DFT results

- CrMoN2 (P-3m1): RPBE (remark: doubtful) density of states N(E) averaged over approximately E_F ± 0.2 eV 0.682 states/eV per atom, ⟨v_F⟩ 4.351 10⁵ m/s
- A15 Ti3Ir (Pm-3n), -2.4% [111] uniaxial strain, lateral dimensions fixed: DFT-PBE density of states N(E) averaged over approximately E_F ± 0.2 eV 1.305 states/eV per atom, E_strain 4.682 meV/atom, uniaxial stress (tension positive) -4.789 GPa
- MnCoB8 (P2/m), +3% biaxial strain in the (001) plane, other dimensions held: DFT-PBE density of states N(E) averaged over approximately E_F ± 0.2 eV 0.341 states/eV per atom, spin polarization near the Fermi level 2.51 %, largest on-site spin moment 0.618 Bohr magnetons, average of the two in-plane principal stresses (tension taken as positive) 14.67 GPa
- Nb3V3As2 (R32), +0.8% uniaxial strain along [11-20]: DFT-PBE (remark: doubtful) density of states N(E) averaged over approximately E_F ± 0.2 eV 0.568 states/eV per atom
- Zn2MnGe2 (Imm2): DFT-PBEsol density of states N(E) averaged over approximately E_F ± 0.2 eV 0.444 states/eV per atom, spin polarization near the Fermi level -22.56 %, largest on-site spin moment 3.090 Bohr magnetons
- copper indium diselenide (CuInSe2) (R3m), +2% [11-20] uniaxial strain, lateral dimensions fixed: DFT-PBEsol density of states N(E) averaged over approximately E_F ± 0.2 eV 0.134 states/eV per atom, E_strain 2.745 meV/atom, uniaxial stress (tension positive) 1.808 GPa
- Ba2CdOsO6 (Fm-3m), at p = 3 GPa: DFT (LDA) density of states N(E) averaged over approximately E_F ± 0.2 eV 0.595 states/eV per atom, spin polarization near the Fermi level 59.50 %, largest on-site spin moment 1.011 Bohr magnetons
- GeSnC (P3m1): DFT-PBEsol density of states N(E) averaged over approximately E_F ± 0.2 eV 0.438 states/eV per atom
- ZnC6 (P6/mmm), in the unit cell of AgC6: DFT (LDA) (remark: doubtful: it relaxed to a cell whose proportions differ from the given one's by over 8%) density of states N(E) averaged over approximately E_F ± 0.2 eV 0.068 states/eV per atom
- PtFe (P4/mmm): DFT-PBE density of states N(E) averaged over approximately E_F ± 0.2 eV 1.032 states/eV per atom, spin polarization near the Fermi level -2.50 %, largest on-site spin moment 2.709 Bohr magnetons; vs experiment: PtFe (CuAuI type, P4/mmm): ordered moment = 2.8 μB (for Fe, 300 K, ordered, moment parallel to c, neutron diffraction)
- L12 Pd3Fe (Pm-3m): DFT-PBE density of states N(E) averaged over approximately E_F ± 0.2 eV 0.915 states/eV per atom, ⟨v_F⟩ 2.941 10⁵ m/s, spin polarization near the Fermi level -50.33 %, largest on-site spin moment 3.293 Bohr magnetons; vs experiment: ordered moment = 2.73 μB (ordered AuCu3 type, for Fe)
- AlB2-type yttrium diboride, -3% [11-20] uniaxial strain, lateral dimensions fixed: DFT (LDA) density of states N(E) averaged over approximately E_F ± 0.2 eV 0.355 states/eV per atom, ⟨v_F⟩ 5.759 10⁵ m/s
- ScNbPS2 (R3m), -1.5% equibiaxial strain in (0001), other strain components zero: DFT-r2SCAN density of states N(E) averaged over approximately E_F ± 0.2 eV 0.405 states/eV per atom
- ordered TiGe0.5Si1.5 (C2): DFT-PBE density of states N(E) averaged over approximately E_F ± 0.2 eV 0.368 states/eV per atom
- hafnium ditelluride (HfTe2) (P-3m1): DFT-r2SCAN density of states N(E) averaged over approximately E_F ± 0.2 eV 0.225 states/eV per atom, ⟨v_F⟩ 4.698 10⁵ m/s
- AlB2-type niobium diboride: DFT-PBEsol density of states N(E) averaged over approximately E_F ± 0.2 eV 0.332 states/eV per atom, ⟨v_F⟩ 8.304 10⁵ m/s